Computed values

We ran PET-MAD-S 1.6+D3(BJ) (machine-learned potential) on BiSb3Te6 [No. 160] (-2.4% [1-100] uniaxial strain) and found that its average volume per atom is 33.1 Å³ per atom.
We ran r2SCAN on an ultrathin sheet of H2CdO2 (-1% equibiaxial in-plane strain) and found that its ionization potential (IP) is 4.62 eV.
When SrCaTiMnO6 [No. 47] is calculated with r2SCAN, the max. atomic spin moment ms is 2.694 μ_B.
We ran SevenNet-l3i5+D3(BJ) (machine-learned potential) on Sn2LaTaO6 [C2/m] and found that its B0 is 91 GPa.
When MgHgCl2Br2 [Cm] is calculated with PBE+D3(BJ), the crystallographic density Dx is 4.790 g/cm3, the avg. NN distance rNN is 2.610 Å, the a-axis length is 12.48 Å, the lattice parameter b is 3.844 Å, the c-axis length is 6.725 Å and the β (conventional cell) is 101.7 deg.
We ran rigid-ion Morse (force field) on natisite-type Li2TiSiO5 ((001)-plane biaxial strain: -0.75%) (remark: doubtful: it relaxed to a cell whose proportions differ from the given one's by over 8%) and found that its average volume per atom is 9.7 Å³ per atom.
When Cu3CTe [No. 47] is calculated with PET-OMAD-S (machine-learned potential), the average volume per atom is 14.8 Å³ per atom.
When β-GaN is calculated with PBE, the average volume per atom is 11.8 Å³ per atom. Experimentally, GaN (P63mc) has a volume of 11.52 Å³/atom (diffraction).
We ran EAM (force field) on Fe7Co5Ni2 [No. 10] (remark: without LO-TO splitting) and found that its highest phonon wavenumber at q = 0 (without LO–TO splitting) is 306 cm-1.
We ran PBEsol on HfAl [No. 187] (-1% [1-100] uniaxial strain) and found that its a-axis length is 3.007 Å, its c-axis length is 4.828 Å, its crystallographic density Dx is 8.952 g/cm3, its avg. NN distance rNN is 2.974 Å, its minimum first-shell distance around Hf is 2.974 Å and its longest Hf bond length in the first coordination shell is 3.045 Å. When unstrained HfAl (amorphous) is measured, the density is 8.34 g/cm³ (mechanically alloyed powder, hot pressed to full density).
We ran rev-vdW-DF2 on P-AuBr ((001)-plane biaxial strain: -0.8%) and found that its average volume per atom is 27.6 Å³ per atom. In experiments on unstrained AuBr (P42/ncm), the volume is 28.02 Å³/atom (diffraction).
We ran PBE on TaWB4 [No. 187] and found that its electronic density of states near the Fermi level (within about 0.4 eV) is 0.228 states/eV per atom.
We ran r2SCAN on SnGeSeTe [P4mm] (remark: doubtful: it includes the strain energy of another functional's geometry) and found that its E_f is -0.20 eV per atom.
We ran PBEsol on La2PbS4 [No. 122] ((110)-plane biaxial strain: -2.4%) (remark: doubtful: the k-points may have missed a band edge, or a crossing of bands) and found that its CBM effective mass is 0.97 m_0.
We ran RPBE on Ti2Zr2MoC5 [No. 160] ((0001)-plane biaxial strain: +1.5%) and found that its electronic density of states near the Fermi level (within about 0.2 eV) is 0.275 states/eV per atom.
When AuCu3-type ScIn3 [Pm-3m] is calculated with LDA, the B0 is 75 GPa.
When In3AlO6 [No. 146] (-2.4% [0001] uniaxial strain, lateral dimensions fixed) is calculated with HSE06@PBE, the theoretical minimum direct band gap is 3.357 eV.
When L10 NiCu [No. 123] ((100)-plane biaxial strain: +3%) is calculated with PET-OMAD-S (machine-learned potential), the elastic strain energy is 19.09 meV per atom and the average in-plane normal stress (+ tensile, − compressive) is 9.187 GPa.
When Ag2SiTeO6 [No. 146] ((0001)-plane biaxial strain: +2.4%) is calculated with MACE-MPA-0 (machine-learned potential), the elastic strain energy is 12.05 meV per atom and the average in-plane normal stress (+ tensile, − compressive) is 6.183 GPa.
When Ba3ZrTi2O9 [No. 99] is calculated with PBEsol, the average volume per atom is 13.3 Å³ per atom.
We ran PBEsol on NbAl3 [No. 65] (remark: without LO-TO splitting) and found that its highest phonon wavenumber at q = 0 (without LO–TO splitting) is 355 cm-1.
When Pd2CoNiO4 [No. 10] is calculated with LDA (remark: doubtful: it includes the strain energy of another functional's geometry), the E_f is -1.09 eV per atom.
When Mo4SSe7 [Cm] (-0.8% uniaxial strain along [010]) is calculated with LDA, the hole eff. mass (directional harmonic avg.) is 0.869 m_0.
We ran PBE on cubic TiO and found that its electronic density of states near the Fermi level (within about 0.2 eV) is 0.649 states/eV per atom and its average vF is 5.555 10⁵ m/s.